* magnesium aluminum oxide spinel (Fd3̄m), mercury on the aluminum site, 1-in-16 replacement: LC-ωPBE (remark: doubtful: the run may have ended in a false, metastable or unconverged electronic or spin state) computed largest eigenvalue gap in the neighborhood of the Fermi level 6.130 eV, computed electronic gap between occupied and empty levels 0.000 eV
* hexagonal yttrium indium oxide (P6₃cm), tungsten on the indium site, 1-in-6 replacement: HSE06 computed largest eigenvalue gap in the neighborhood of the Fermi level 1.741 eV, computed electronic gap between occupied and empty levels 0.922 eV, net spin magnetic moment per cell 1 μB; vs lab value: undoped YInO3 (P63cm): band gap 3.8 eV (powder, diffuse reflectance edge)
* Ge₄Si (Cm), neutral missing silicon atom (site 2 of 2), supercell size: 50 atoms: HSE06 computed largest eigenvalue gap in the neighborhood of the Fermi level 0.312 eV, computed electronic gap between occupied and empty levels 0.000 eV; vs lab value: undoped Ge0.8Si0.2 (alloy, Fd-3m): band gap 0.86 eV (single crystal)
* AgInMnTe₃ (P1), selenium on the tellurium site (next to 1 Ag, 1 In and 2 Mn), 1-in-18 replacement: M06-SX computed largest eigenvalue gap in the neighborhood of the Fermi level 1.385 eV, computed electronic gap between occupied and empty levels 1.385 eV, net spin magnetic moment per cell 0.000 μB, maximum site-projected spin moment 4.526 μB
* CdMgSe₄Zn₂ (P3m1), bismuth on the zinc site (site 1 of 2), 1-in-8 replacement: HISS computed largest eigenvalue gap in the neighborhood of the Fermi level 0.767 eV, computed electronic gap between occupied and empty levels 0.513 eV, net spin magnetic moment per cell 1 μB, maximum site-projected spin moment 0.344 μB
* Al₂As₇GaIn₄ (R3m), neutral arsenic-on-indium antisite defect (site 2 of 4), supercell size: 42 atoms: HSE06 computed largest eigenvalue gap in the neighborhood of the Fermi level 0.465 eV, computed electronic gap between occupied and empty levels 0.465 eV, net spin magnetic moment per cell 0.000 μB, maximum site-projected spin moment 0.000 μB
* Pt₄Sb₄Zr₃ (I4̄2m), neutral missing platinum atom, supercell size: 33 atoms: HSE06 computed largest eigenvalue gap in the neighborhood of the Fermi level 1.016 eV, computed electronic gap between occupied and empty levels 1.016 eV
* MgS₆SeZn₆ (R3m), neutral selenium-on-sulfur antisite defect (site 4 of 6), supercell size: 42 atoms: HSE06 computed largest eigenvalue gap in the neighborhood of the Fermi level 2.801 eV, computed electronic gap between occupied and empty levels 2.801 eV
* Br₃Hg₂Te (P2₁/c), neutral missing mercury atom (4-fold site), supercell size: 24 atoms: TM computed largest eigenvalue gap in the neighborhood of the Fermi level 1.350 eV, computed electronic gap between occupied and empty levels 1.350 eV; vs lab value: undoped Br3Hg2Te (P21/c): band gap 2.03 eV (optical absorption edge)
* As₂GaIn₃P₂ (P4̄m2): r2SCAN-L computed largest eigenvalue gap in the neighborhood of the Fermi level 0.472 eV, computed electronic gap between occupied and empty levels 0.472 eV
* BiLaTe (Pnma), strontium on the lanthanum site, 1-in-8 replacement: TASK computed largest eigenvalue gap in the neighborhood of the Fermi level 0.967 eV, computed electronic gap between occupied and empty levels 0.000 eV
* GaAl2N3 (P31m): HSE06 computed largest eigenvalue gap in the neighborhood of the Fermi level 4.771 eV, computed electronic gap between occupied and empty levels 4.771 eV; vs lab value: GaAl2N3 (alloy, P63mc): band gap 4.87 eV (film, optical transmittance and reflectance)
* InGaAl2O6 (R-3): MGGAC computed largest eigenvalue gap in the neighborhood of the Fermi level 4.393 eV, computed electronic gap between occupied and empty levels 4.393 eV
* Al₆GaN₈Y (P4̄2m), neutral gallium-on-aluminum antisite defect (site 1 of 3), supercell size: 32 atoms: mBEEF computed largest eigenvalue gap in the neighborhood of the Fermi level 3.395 eV, computed electronic gap between occupied and empty levels 3.395 eV
* AgHg2BS4 (Pmn21), Se substituting for S (site 3 of 3), 1 in 16: HSE06 computed largest eigenvalue gap in the neighborhood of the Fermi level 1.577 eV, computed electronic gap between occupied and empty levels 1.577 eV
* copper sulphate (CuSO₄), neutral missing oxygen atom (2-fold site) in a sheet, supercell size: 24 atoms: HSE06 (remark: doubtful) computed largest eigenvalue gap in the neighborhood of the Fermi level 2.721 eV
* O₃SZn₄ (I4̄2m), arsenic on the sulfur site, 1-in-4 replacement: MS-B86bl computed largest eigenvalue gap in the neighborhood of the Fermi level 0.246 eV, computed electronic gap between occupied and empty levels 0.000 eV
* Hf2GeSiO8 (C2), Zr substituting for Hf (site 1 of 2), 1 in 4: PBEsol (remark: doubtful: it relaxed to a cell whose proportions differ from the given one's by over 8%) computed largest eigenvalue gap in the neighborhood of the Fermi level 4.375 eV, computed electronic gap between occupied and empty levels 4.375 eV
* CsRbTe (P4/nmm): RS-DDH computed largest eigenvalue gap in the neighborhood of the Fermi level 3.612 eV, computed electronic gap between occupied and empty levels 3.612 eV
* Cd₂HgSe₃ (R3), neutral cadmium-on-mercury antisite defect (site 2 of 2), supercell size: 24 atoms: SCAN+rVV10 computed largest eigenvalue gap in the neighborhood of the Fermi level 0.392 eV, computed electronic gap between occupied and empty levels 0.392 eV
* Br₂CsFSn (P1̄): PBEsol (remark: doubtful: it relaxed to a cell whose proportions differ from the given one's by over 8%) computed largest eigenvalue gap in the neighborhood of the Fermi level 2.695 eV, computed electronic gap between occupied and empty levels 2.695 eV
* Ga2AlSb3 (Cmc21), P substituting for Sb (next to 2 Al and 2 Ga), 1 in 24: HSE12 computed largest eigenvalue gap in the neighborhood of the Fermi level 1.204 eV, computed electronic gap between occupied and empty levels 1.204 eV
* O₅Sc₂Zn₂ (R3m): HSE06 computed largest eigenvalue gap in the neighborhood of the Fermi level 4.259 eV, computed electronic gap between occupied and empty levels 4.259 eV
* GeOSr₃ (Pnma), chlorine on the oxygen site, 1-in-8 replacement: r2SCAN+D3(BJ)-ATM computed largest eigenvalue gap in the neighborhood of the Fermi level 0.861 eV, computed electronic gap between occupied and empty levels 0.000 eV